Crystal & Space group & Case & Theory & Remark & Result & measured \\
\hline
Ba2Cu3As2O2 & I4/mmm & - & PET-OMat-S (machine-learned potential) & - & shear modulus (Hill average) 37.98 GPa; Young's modulus (Hill average) 95.02 GPa; elastic constant C11 126.5 GPa; elastic constant C12 40.10 GPa; elastic constant C13 45.56 GPa; elastic constant C33 73.55 GPa & - \\
Ag$_2$PbSnS$_4$ & C2/m, no. 12 & under uniaxial strain of -0.8% in the [100] direction & PBE+D3 & - & density of states within about 0.2 eV of the Fermi level 0.216 states/eV per atom & - \\
NbC & Fm-3m, no. 225 & with the lattice vectors of HfC & WC+SOC & - & calculated band gap 0.00 eV & unstrained NbC (Fm-3m): band gap 0 eV (a metal, no gap) \\
CoSi & Pnma, no. 62 & - & PBEsol & - & density of states within about 0.4 eV of the Fermi level 0.543 states/eV per atom; spin polarisation near the Fermi level -10.85 %; largest spin moment on one atom 0.223 μB & - \\
Ru$_2$CoPtAl$_4$ & P4/mmm, no. 123 & - & r²SCAN & - & density of states within about 0.2 eV of the Fermi level 0.353 states/eV per atom & - \\
Al$_2$S$_3$ & R-3c, no. 167 & biaxial ε$_∥$ = -3%, (0001) plane & PET-MAD-S 1.6 (machine-learned potential) & - & energy relative to the unstrained cell 23.26 meV/atom; mean in-plane stress, positive in tension -7.436 GPa & - \\
Zn$_2$Si$_2$S$_3$Te$_3$ & C2/m, no. 12 & strained +4.5% in shear between [001] and [010] & PBE & - & mean distance to the nearest neighbour 2.427 Å; shortest distance from S to its first shell of neighbours 2.203 Å; longest distance from S to its first shell of neighbours 2.722 Å & - \\
Fe$_3$Co$_2$Ni & Cmmm, no. 65 & - & revPBE & doubtful: it includes the strain energy of another functional's geometry & formation energy -0.05 eV per atom & - \\
InAl$_2$P$_3$ & P3m1, no. 156 & biaxial ε$_∥$ = -1.2%, (0001) plane & PBEsol & - & volume 21.6 Å³ per atom & - \\
CoNi$_2$Si$_6$ & I4/mmm, no. 139 & - & PBEsol & - & lattice constant a 3.790 Å; lattice constant c 16.08 Å; density 4.960 g/cm³; mean distance to the nearest neighbour 2.308 Å & - \\
CV$_2$ & P-3m1, no. 164 & biaxial ε$_∥$ = +1.5%, (0001) plane & GFN1-xTB (tight binding) & - & volume 11.0 Å³ per atom & unstrained CV2 (Pbcn): volume 10.99 Å³/atom (diffraction) \\
ScAl4BN6 & P3m1 & - & PBEsol & - & volume 10.3 Å³ per atom & - \\
Na$_3$Cl$_2$Br & I4/mmm, no. 139 & biaxial ε$_∥$ = +2%, (110) plane & HSE06@PBE & - & calculated band gap 5.75 eV & - \\
galena (PbS) & - & +2.4% strain along [001], no Poisson relaxation & r²SCAN & without LO-TO splitting & highest zone-center phonon 59 cm⁻¹ & unstrained PbS (Fm-3m): highest zone-centre phonon 65.04 cm⁻¹ (300 K, zone-centre TO phonon) \\
cuprite Cu$_2$O & - & 3 GPa & GW (G₀W₀@PBEsol) & - & calculated band gap 1.22 eV & Cu2O (Pn-3m) at ambient pressure: band gap 2.17 eV (300 K, direct) \\
InGaNAs & R3m, no. 160 & - & PET-OMat-S (machine-learned potential) & - & formation energy 0.18 eV per atom & - \\
CoAg$_4$ & P-1, no. 2 & - & PBE & doubtful: it includes the strain energy of another functional's geometry & formation energy 0.29 eV per atom & - \\
NiVAsO$_6$ & Cc, no. 9 & - & PBEsol & - & electron effective mass 1.39 electron masses & - \\
Al & Fm-3m & - & PET-OMat-S (machine-learned potential) & - & bulk modulus 76 GPa & bulk modulus 76.9 GPa (face-centred cubic, literature experiment) \\
MnFe$_2$CoPd$_2$ & P2/m, no. 10 & with the lattice vectors of MnFe$_2$CoNi$_2$ & PBE & - & density of states within about 0.2 eV of the Fermi level 0.911 states/eV per atom; spin polarisation near the Fermi level -34.16 %; largest spin moment on one atom 3.144 μB & - \\
SnSiO4 & P-421m & on the lattice of SnGeO4 & r²SCAN & - & calculated smallest direct gap 1.905 eV & - \\
Mn$_6$SnGe & P4/mmm, no. 123 & - & SevenNet-l3i5 (machine-learned potential) & not the ground state & elastic constant C44 89.21 GPa; Poisson's ratio (Hill average) 0.257; longitudinal speed of sound in a polycrystal 4.765 km/s; transverse speed of sound in a polycrystal 2.727 km/s; elastic Debye temperature 378.4 K & - \\
Mn$_3$Fe$_4$Co & C2/m, no. 12 & under uniaxial strain of +1% in the [100] direction & PBEsol & - & density of states within about 0.2 eV of the Fermi level 0.979 states/eV per atom; spin polarisation near the Fermi level 45.61 %; largest spin moment on one atom 2.381 μB; energy relative to the unstrained cell 1.021 meV/atom; uniaxial stress, positive in tension 3.078 GPa & - \\
LaLuO$_3$ & P3m1, no. 156 & - & HSE06@PBE & - & calculated band gap 6.05 eV & LaLuO3 (perovskite, Pnma): optical gap 5.6 eV \\